Compound & Symmetry & System & Method & Remark & Result & experiment \\
\hline
Ni$_{9}$CoIn$_{2}$ & P4/mmm, No. 123 & - & GGA-PBEsol & - & magnetic moment 0.43 μB/atom & - \\
FeBaSO$_{6}$ & P312, No. 149 & - & HSE06 & - & orientationally averaged effective hole mass (harmonic average) 1.889 mₑ; largest single-site spin moment (m$_{max}$) 1.965 μB & - \\
W$_{4}$Mn$_{8}$TiTa$_{3}$ & Pm$\bar{3}$m, No. 221 & - & rMS-RPBEl & doubtful: it includes the strain energy of another functional's geometry & formation energy from the elements -0.13 eV per atom & - \\
BaAt$_{2}$ & P$\bar{3}$m1, No. 164 & - & rev-vdW-DF2 & - & orientationally averaged effective hole mass (harmonic average) 0.584 mₑ; Voigt–Reuss–Hill shear modulus 4.49 GPa; VRH Young's modulus 11.76 GPa; elastic stiffness coefficient c$_{11}$ 18.96 GPa; elastic stiffness coefficient c$_{12}$ 6.41 GPa & - \\
NiCo$_{2}$Zr$_{2}$ & Immm, No. 71 & +0.8% isotropic strain within the (001) plane & r²SCAN & - & V/N 15.0 Å³ per atom & - \\
ZnPd$_{2}$Ni$_{5}$ & I4/mmm, No. 139 & - & MACE-MPA-0 (machine-learned potential) & - & V/N 12.4 Å³ per atom & - \\
FeNb$_{8}$ & I4/mmm, No. 139 & - & MACE-MPA-0 (machine-learned potential) & - & incompressibility 186 GPa & - \\
CrFrS$_{2}$ & R$\bar{3}$m, No. 166 & - & HSE06 & - & calculated E$_{g}$ 2.11 eV & - \\
HgZn$_{4}$SeTe$_{4}$ & P1, No. 1 & +1.6% isotropic strain within the (001) plane & GGA-PBEsol & - & calculated E$_{g}$ 0.55 eV & - \\
Ga$_{3}$Al$_{3}$Rh$_{4}$Ir$_{2}$ & Pmmm, No. 47 & +0.8% [100] uniaxial strain & HSE12 & doubtful: the average over energy may be far from the value at the Fermi level itself, and can even change the other way & density of states within about 0.4 eV of the Fermi energy 0.197 states/eV per atom & - \\
MoMgBa$_{2}$O$_{6}$ & Fm$\bar{3}$m, No. 225 & - & GGA-PBEsol & doubtful: two programs disagree under PBEsol & orientationally averaged effective hole mass (harmonic average) 1.601 mₑ & - \\
Au2GaAsSe4 & I-4 & - & SCAN+rVV10 & - & median ħω of optical transitions 2.116 eV & - \\
PbTe & P6$_{3}$/mmc, No. 194 & +2% [0001] uniaxial strain & r²SCAN & - & V/N 35.6 Å³ per atom & unstrained PbTe (Fm-3m): volume 33.73 Å³/atom (diffraction) \\
Sc$_{2}$S$_{2}$Se & R3m, No. 160 & - & HSE06+D3(BJ) & - & V/N 20.9 Å³ per atom & - \\
EuCo4Sb3 & P4/mmm & - & MACE-MPA-0 (machine-learned potential) & - & incompressibility 75 GPa & - \\
ScTaS4 & P2/m & +0.8% biaxial strain in the (100) plane & r2SCAN+D3(BJ) & - & calculated E$_{g}$ 0.32 eV & - \\
Sn2ZrS4Te2 & P-3m1 & at 4 GPa & r2SCAN+rVV10 & - & density of states within about 0.2 eV of the Fermi energy 0.252 states/eV per atom & - \\
PtCo$_{2}$La$_{6}$ & P$\bar{3}$1m, No. 162 & in the La$_{6}$Co$_{2}$Ni lattice & GGA-PBEsol & - & incompressibility 28 GPa & - \\
NbHf$_{4}$C$_{4}$ & I4/m, No. 87 & -3% isotropic strain within the (001) plane & r²SCAN & - & V/N 13.0 Å³ per atom & - \\
orthorhombic ZnSiN2 & Pna21 & - & HSEsol & - & calculated E$_{g}$ 4.77 eV & - \\
As$_{2}$S$_{2}$Se & R$\bar{3}$m, No. 166 & - & rev-vdW-DF2 & without LO-TO splitting & highest phonon wavenumber at q = 0 (without LO–TO splitting) 313 cm⁻¹ & - \\
Ba2CdF6 & I4/mmm & on the lattice of Ba2CoF6 & r²SCAN & - & average nearest-neighbor distance ⟨d$_{NN}$⟩ 2.302 angstrom; mean Cd-site bond distance (CN = 6) 2.097 angstrom & - \\
La2Mo2C3 & C2/m & -1.5% biaxial strain in the (100) plane & SevenNet-0 (machine-learned potential) & - & V/N 16.3 Å³ per atom & - \\
2H-GaAs & - & +3% isotropic strain within the (11$\bar{2}$0) plane & LDA & - & total energy per atom referenced to zero strain 18.95 meV/atom; average in-plane stress (tensile positive) 4.287 GPa & - \\